Calculated properties

* Ge2Sb2Te3S2 [Cm]: MACE-MPA-0 (machine-learned potential) (remark: without LO-TO splitting) ω_max(Γ) 248 cm-1
* CuHg2GaSe3S [Cm]: PET-OMat-S (machine-learned potential) (remark: without LO-TO splitting) ω_max(Γ) 282 cm-1
* Al4InP4Sb [Imm2]: GFN1-xTB (tight binding) (remark: without LO-TO splitting) ω_max(Γ) 414 cm-1
* AlGaWO6 [P-31c]: PBEsol (remark: without LO-TO splitting) ω_max(Γ) 818 cm-1
* CsWSO6 [P312]: PET-OMat-S (machine-learned potential) (remark: without LO-TO splitting) ω_max(Γ) 783 cm-1
* KSe2V [P63/mmc]: PBEsol (remark: without LO-TO splitting) ω_max(Γ) 354 cm-1
* Ba3Fe2O9Sr [P-3m1]: r2SCAN (remark: without LO-TO splitting) ω_max(Γ) 751 cm-1
* SeSn3Te2 [P-3m1], uniaxial strain ∥ [0001]: -1%: PET-OMAD-S (machine-learned potential) (remark: without LO-TO splitting) ω_max(Γ) 136 cm-1
* Br2INbO [C2]: MACE-MPA-0+D3(BJ) (machine-learned potential) (remark: without LO-TO splitting) ω_max(Γ) 596 cm-1
* carbon dioxide phase III, under an applied pressure of 2 GPa: rev-vdW-DF2 (remark: without LO-TO splitting) ω_max(Γ) 2359 cm-1; vs experiment: CO2 (alpha-CO2 (cubic), Pa-3): highest zone-centre phonon = 2344 cm⁻¹ (film, 65 K, infrared transmission spectroscopy)
* Np2S5 [P42/nmc]: PET-OMat-S (machine-learned potential) (remark: without LO-TO splitting) ω_max(Γ) 277 cm-1
* NpO2F2 [R-3m], +3% uniaxial strain along [11-20]: MACE-MPA-0+D3(BJ) (machine-learned potential) (remark: without LO-TO splitting) ω_max(Γ) 936 cm-1
* CuGeLa [P-6m2]: PBEsol (remark: without LO-TO splitting) ω_max(Γ) 223 cm-1
* CuFeTa2 [P4/mmm]: PBEsol (remark: without LO-TO splitting) ω_max(Γ) 190 cm-1
* Co2HfMoSi4 [Pmmm]: PBEsol (remark: without LO-TO splitting) ω_max(Γ) 409 cm-1
* Zr2Sn2S7Se [Cm]: MACE-MPA-0 (machine-learned potential) (remark: without LO-TO splitting) ω_max(Γ) 307 cm-1
* ordered Sn0.3Si0.7 [Cm]: PET-OMat-S (machine-learned potential) (remark: without LO-TO splitting) ω_max(Γ) 462 cm-1
* Ba2CoPtSb2 [P-6m2]: PBEsol (remark: without LO-TO splitting) ω_max(Γ) 200 cm-1
* HfGeS4 [I41/a]: SevenNet-l3i5 (machine-learned potential) (remark: without LO-TO splitting) ω_max(Γ) 361 cm-1
* As2La4TaTe [P2/m]: HSE06 (remark: without LO-TO splitting) ω_max(Γ) 177 cm-1
* CaAlNO [Pca21]: SevenNet-l3i5 (machine-learned potential) (remark: without LO-TO splitting) ω_max(Γ) 777 cm-1
* Cu4Mn5Ni [P3m1]: SevenNet-0 (machine-learned potential) (remark: not the ground state; without LO-TO splitting) ω_max(Γ) 294 cm-1
* As4Cd2SiSn [I-42m]: PET-MAD-S 1.6 (machine-learned potential) (remark: without LO-TO splitting) ω_max(Γ) 378 cm-1
* Pt2Tl3 [P-3m1]: AM05 (remark: without LO-TO splitting) ω_max(Γ) 150 cm-1